DFT results

Formula; Symmetry; System; Method; Remark; Result; lab value
boron arsenide; No. 194; biaxial ε_∥ = -3%, (0001) plane; rev-vdW-DF2; without LO-TO splitting; highest-frequency Γ mode without LO–TO splitting 912 cm-1; unstrained BAs (zinc blende, F-43m): highest zone-centre phonon 698 cm⁻¹ (single crystal, 294 K, Raman spectroscopy)
Zn2PBr; No. 160; +2% biaxial (0001) strain at constant perpendicular cell length; PBE+D3(BJ); -; "strain energy 7.427 meV atom⁻¹; half-trace of the in-plane stress tensor (compression negative) 2.576 GPa"; -
CdSiNCl; No. 156; -; DFT-LDA; -; lowest Γ-point phonon frequency excluding acoustic modes (imaginary reported as negative) -111.9 cm-1; -
SrBr2; P42/mnm; -; PET-OMAD-S (machine-learned potential); without LO-TO splitting; highest-frequency Γ mode without LO–TO splitting 143 cm-1; -
ZnCdS2; No. 123; -; DFT (PBEsol); -; formation energy from the elements -0.48 eV/atom; -
Rb2NaAgTi2O6; C2; -; DFT (r2SCAN); -; atomic volume 15.2 Å³/atom; -
ZrTiPd2Sn2; No. 115; -; DFT (PBE); -; computed lowest direct bandgap 0.474 eV; -
Si3CGe2; No. 44; -; PW91; -; density of states N(E) averaged over approximately E_F ± 0.2 eV 0.082 states/eV per atom; -
CaZn2Sb2; No. 164; external pressure of 2 GPa; DFT (PBE); doubtful; density of states N(E) averaged over approximately E_F ± 0.2 eV 0.043 states/eV per atom; -
Sr3MnGe5O14; No. 150; -; PBE+U; -; computed gap between occupied and unoccupied bands at the sampled k-points (may overestimate the band gap, reported as 0 below 0.1 eV) 1.39 eV; -
TiNbAlC; No. 187; -; PET-MAD-S 1.6 (machine-learned potential); -; lowest Γ-point phonon frequency excluding acoustic modes (imaginary reported as negative) 94.25 cm-1; -
zinc chromite; No. 227; biaxial ε_∥ = -1.2%, (001) plane; optB86b-vdW+U; not the ground state; highest spin moment of any atom 2.928 μB; -
Mg2ZnO3; No. 164; -; DFT (r2SCAN); -; direction-averaged hole mass m_h (harmonic mean) 1.106 m0; -
Pd4Al3Si; R3; -; PET-MAD-S 1.6 (machine-learned potential); -; formation energy from the elements -0.84 eV/atom; -
Cd2SeTe; R3m; +1% biaxial strain in the (0001) plane; PET-OMAD-S (machine-learned potential); -; lowest Γ-point phonon frequency excluding acoustic modes (imaginary reported as negative) 28.83 cm-1; -
4H-silicon carbide; No. 186; -2.4% biaxial (0001) strain at constant perpendicular cell length; GW (G₀W₀@PBE); -; computed lowest direct bandgap 4.215 eV; unstrained SiC (cubic, F-43m): smallest direct gap 6.0 eV (300 K)
Zn2SSe; No. 156; -; DFT (PBE); -; atomic volume 21.8 Å³/atom; -
tungsten digermanide; No. 139; -; DFT (PBEsol); -; atomic volume 14.9 Å³/atom; -
HgZnSeTe; No. 160; -1% uniaxial strain parallel to [11-20]; PET-OMAD-S+D3(BJ) (machine-learned potential); -; lowest Γ-point phonon frequency excluding acoustic modes (imaginary reported as negative) 24.27 cm-1; -
GaAlAs2; No. 26; -; GFN1-xTB (tight binding); -; "shear modulus (VRH average) 29.47 GPa; Hill-averaged Young's modulus 76.21 GPa"; -
MgZnO2; No. 160; +1.5% biaxial (0001) strain at constant perpendicular cell length; DFT (PBE); -; computed E_g 1.56 eV; MgZnO2 (alloy, P63mc): band gap 4.5 eV (film)
InGa2Al3P6; No. 8; -; SevenNet-l3i5 (machine-learned potential); -; "shear modulus (VRH average) 38.73 GPa; Hill-averaged Young's modulus 98.75 GPa"; -
MnFeSSe; -; sheet, +2.4% uniaxial strain in its plane, at right angles to a shortest lattice vector; DFT-LDA; doubtful; magnetic moment per atom 0.29 Bohr magnetons per atom; -
Sc3GaO6; R32; R32 order with 38% unlike pairs; DFT (PBE); -; formation energy from the elements -3.07 eV/atom; -
HfZrTaO6; P3m1; -; DFT (PBE); -; formation energy from the elements -3.00 eV/atom; -
MgZn3O4; No. 12; -; PBE+D3(BJ); doubtful: it includes the strain energy of another functional's geometry; formation energy from the elements -1.71 eV/atom; -
CaIn2; No. 194; -; DFT (r2SCAN); -; formation energy from the elements -0.59 eV/atom; -
In2CS; No. 156; -; hybrid DFT (HSE06); -; computed lowest direct bandgap 0.473 eV; -
sodium tungstate; No. 227; -; DFT (PBEsol); -; "a 9.110 Å; mass per unit volume 5.163 g/cm³; average distance from each atom to its closest neighbor 1.959 Å; minimum first-shell coordination distance d_min of W 1.787 Å; longest W bond length in the first coordination shell 1.787 Å"; a = 9.13 Å (spinel, 298 K)
tellurium-I; -; external pressure of 1.5 GPa; r²SCAN+D3(BJ); -; atomic volume 32.0 Å³/atom; Te (P3121) at ambient pressure: volume 34.00 Å³/atom (diffraction)
MnSnS2; C2/m; -; PET-OMat-S (machine-learned potential); -; atomic volume 20.9 Å³/atom; -
K2CuAs; No. 63; biaxial ε_∥ = -2.25%, (001) plane; PET-OMAD-S (machine-learned potential); -; "strain energy 3.682 meV atom⁻¹; half-trace of the in-plane stress tensor (compression negative) -0.990 GPa"; -